1. Ca$_{4}$Cu [No. 221]: r²SCAN energy of formation 0.01 eV per atom
2. Zn2GeSiN4 [I-4], -3% biaxial strain in the (001) plane, other dimensions held: mBJ calculated smallest direct gap 3.935 eV
3. BaCuNi [No. 187]: r²SCAN energy of formation 0.11 eV per atom
4. NTi [No. 187]: GGA-PBEsol density of states within about 0.2 eV of the Fermi level 0.692 states/eV per atom, mean Fermi velocity 2.734 10⁵ m/s, spin polarisation near the Fermi level 27.03 %, largest spin moment on one atom 0.332 μB, energy relative to the rocksalt structure 351.5 meV/atom
5. CaP$_{4}$ [No. 14]: HSE calculated band gap 1.11 eV
6. SSe$_{2}$TeZn$_{4}$ [No. 8]: HSE volume 23.7 Å³ per atom
7. Na2CuRhCl6 [R3]: r²SCAN+D3(BJ) energy of formation -1.32 eV per atom
8. GeIrLa [No. 129]: r²SCAN+rVV10 calculated band gap 0.00 eV [lab value: GeIrLa (tI12 (LaPtSi), I41md): band gap = 0 eV (a metal, no gap)]
9. AlAs$_{4}$GaIn$_{2}$ [No. 115]: PET-OMAD-S (machine-learned potential) elastic constant C44 37.48 GPa, Poisson's ratio (Hill average) 0.291, Vickers hardness (empirical estimate) 4.337 GPa, longitudinal speed of sound in a polycrystal 4.366 km/s, transverse speed of sound in a polycrystal 2.370 km/s, elastic Debye temperature 267.8 K
10. AgCa$_{2}$InTe$_{4}$ [No. 121]: HSE calculated smallest direct gap 2.117 eV
11. Au$_{2}$BaP$_{4}$ [No. 70], +1% biaxial strain in the (010) plane: HSE lattice constant a 6.466 Å, lattice constant b 8.994 Å, lattice constant c 22.71 Å, density 6.590 g/cm³, mean distance to the nearest neighbour 2.417 Å, shortest distance from Au to its first shell of neighbours 2.367 Å [lab value: Au2BaP4 (Fddd): a = 6.517, b = 8.867, c = 21.844 Å (293 K, diffraction, on the paper's own axes)]
12. C$_{2}$S$_{2}$Ti$_{3}$Zr [No. 156]: GGA-PBEsol bulk modulus 190 GPa